When Hf$_4$GaAlN$_2$ (P$\bar{6}$m2) is calculated with GGA-PBEsol, the elastic constant C33 is 269.7 GPa, the elastic constant C44 is 126.6 GPa, the Poisson's ratio (Hill average) is 0.230, the longitudinal speed of sound in a polycrystal is 5.251 km/s, the transverse speed of sound in a polycrystal is 3.111 km/s and the elastic Debye temperature is 413.5 K.
We ran GGA-PBEsol on YRuGa (P-6m2) and found that its resistivity times mean free path, ρλ (mean over directions) is 10.28 10⁻¹⁶ Ω m², its resistivity times mean free path, ρλ (in the basal plane) is 8.264 10⁻¹⁶ Ω m², its resistivity times mean free path, ρλ (along c) is 20.10 10⁻¹⁶ Ω m², its Poisson's ratio (Hill average) is 0.363, its longitudinal speed of sound in a polycrystal is 4.598 km/s and its transverse speed of sound in a polycrystal is 2.134 km/s.
We ran HSE on Au$_2$Al$_2$Se$_3$Te (C2) (pressure: 4 GPa) and found that its computed smallest direct gap is 2.262 eV.
We ran PBEsol+SOC on dicobalt carbide (Pnnm) and found that its density of states within about 0.2 eV of the Fermi level is 0.948 states/eV per atom.
When chromium(II) sulfide (P6$_3$/mmc) is calculated with MACE-MPA-0 (machine-learned potential) (remark: not the ground state), the lowest optical phonon at the zone centre (negative if imaginary) is 91.78 cm⁻¹.
When Ga5AlP4As2 (P3m1) is calculated with GGA-PBEsol, the lowest optical phonon at the zone centre (negative if imaginary) is 41.28 cm⁻¹, the mean lattice thermal conductivity at 300 K is 23.47 W/(m K), the lattice thermal conductivity across the c axis at 300 K is 28.64 W/(m K), the lattice thermal conductivity along the c axis at 300 K is 13.12 W/(m K) and the mean lattice thermal conductivity at 300 K with a single isotope of each element is 23.98 W/(m K).
We ran SevenNet-0 (machine-learned potential) on Sr$_3$InO (Pm$\bar{3}$m) and found that its formation energy is -1.40 eV/atom.
When Hf8Pd (I4/mmm) is calculated with MACE-MPA-0 (machine-learned potential), the formation energy is -0.06 eV/atom.
When NaRuF6 (R-3) (+1% biaxial strain in the (0001) plane) is calculated with GGA-PBEsol (remark: doubtful: it relaxed to a cell whose proportions differ from the given one's by over 8%), the largest spin moment on one atom is 1.722 μB, the energy relative to the unstrained cell is 0.048 meV/atom and the mean in-plane stress, positive in tension is 0.068 GPa.
When delta′-NbN (P63/mmc) is calculated with GGA-PBEsol, the density of states within about 0.2 eV of the Fermi level is 0.206 states/eV per atom, the mean Fermi velocity is 4.713 10⁵ m/s, the shear modulus (Hill average) is 209.9 GPa, the Young's modulus (Hill average) is 523.1 GPa, the elastic constant C11 is 617.4 GPa and the elastic constant C12 is 230.6 GPa. As measured, NbN (hexagonal epsilon, P63/mmc) has a shear modulus of 201 GPa (ceramic, 300 K, ultrasonic measurements). As measured, NbN (hexagonal) has a Young's modulus of 480 GPa.
When Ag$_2$LiInBr$_2$Cl$_4$ (P1) is calculated with GGA-PBEsol (remark: doubtful), the hole mass (harmonic mean over directions) is 1.404 m_e.
We ran GGA-PBEsol on Nowotny–Juza lithium zinc phosphide ((111) plane strained biaxially by -2%) and found that its lowest optical phonon at the zone centre (negative if imaginary) is 237.6 cm⁻¹.
We ran WC on VIr3 (Pm-3m) (+3% uniaxial strain along [001]) (remark: doubtful) and found that its energy relative to the unstrained cell is 15.55 meV/atom.
We ran TM on GaAl$_4$P$_5$ (I$\bar{4}$) ((110) plane strained biaxially by +0.5%) and found that its energy relative to the unstrained cell is 0.514 meV/atom and its mean in-plane stress, positive in tension is 0.761 GPa.
We ran GGA-PBEsol on HfVInC (P$\bar{3}$m1) and found that its volume is 15.2 Å³/atom.
We ran MACE-MPA-0 (machine-learned potential) on Ta$_2$HfSi$_3$C$_6$ (P3m1) and found that its formation energy is -0.04 eV/atom.